Computed values

crystal & space group & system & measured & method & result \\
\hline
trigonal GaFe$_2$ & P$\bar{3}$m1 & - & - & rMGGAC & N(E) within ~0.2 eV of E$_F$ 0.295 states/eV per atom; mean Fermi velocity ⟨v$_F$⟩ 6.966 10⁵ m/s; spin polarisation of the electronic states near the Fermi level 14.51 %; highest spin magnetic moment among all atomic sites 2.674 Bohr magnetons \\
manganese aluminum boride MAB phase & - & uniaxial strain ε = -1% along [001] & unstrained Mn2AlB2 (Cmmm): ordered moment = 0.71 μB (for Mn, at 1.6 K, by neutron diffraction) & PBEsol & N(E) within ~0.2 eV of E$_F$ 0.540 states/eV per atom; spin polarisation of the electronic states near the Fermi level 11.08 %; highest spin magnetic moment among all atomic sites 0.319 Bohr magnetons; E(ε) − E(0) 1.345 meV atom⁻¹; uniaxial normal stress (compression negative) -4.625 GPa \\
orthorhombic Cu$_3$V & Pmmn & - & - & HSE06 & N(E) within ~0.2 eV of E$_F$ 0.298 states/eV per atom; energy relative to the P4/mmm phase 154.1 meV atom⁻¹ \\
monoclinic Pt$_5$Yb & Cm & +2% equibiaxial strain in (001) & - & HSE06 & N(E) within ~0.2 eV of E$_F$ 0.825 states/eV per atom \\
Mo3Co4Sn2 & P-3m1 & +3.38% shear strain between [1-100] and [0001] & - & PBEsol & N(E) within ~0.2 eV of E$_F$ 1.078 states/eV per atom; spin polarisation of the electronic states near the Fermi level -19.36 %; highest spin magnetic moment among all atomic sites 1.349 Bohr magnetons; E(ε) − E(0) -0.168 meV atom⁻¹; shear stress 0.038 GPa \\
tetragonal Pt$_6$TiAg & P4/mmm & - & - & PBEsol & N(E) within ~0.2 eV of E$_F$ 0.820 states/eV per atom \\
tetragonal AlFe$_3$Ti$_2$ & P4/mmm & uniaxial strain ε = +3% along [001] & - & rMS-RPBEl & N(E) within ~0.2 eV of E$_F$ 0.713 states/eV per atom; E(ε) − E(0) 9.523 meV atom⁻¹; uniaxial normal stress (compression negative) 8.990 GPa \\
VPt2Se5Te & P3m1 & - & - & r2SCAN+SOC & N(E) within ~0.2 eV of E$_F$ 0.386 states/eV per atom; highest spin magnetic moment among all atomic sites 1.794 Bohr magnetons; largest absolute orbital contribution to an atom's magnetic moment 0.061 Bohr magnetons \\
orthorhombic NiCo$_3$Ti$_4$ & Amm2 & - & - & vdW-DF-cx & N(E) within ~0.2 eV of E$_F$ 0.788 states/eV per atom \\
Pd3Se4 & C2/m & -1% uniaxial strain along [100] & - & GAM & N(E) within ~0.2 eV of E$_F$ 0.484 states/eV per atom \\
orthorhombic La$_3$SrTe$_4$ & Cmmm & - & - & AM05 & N(E) within ~0.2 eV of E$_F$ 0.585 states/eV per atom \\
hexagonal Au$_4$PtSr & P$\bar{6}$m2 & - & - & HSE06 & N(E) within ~0.2 eV of E$_F$ 0.185 states/eV per atom \\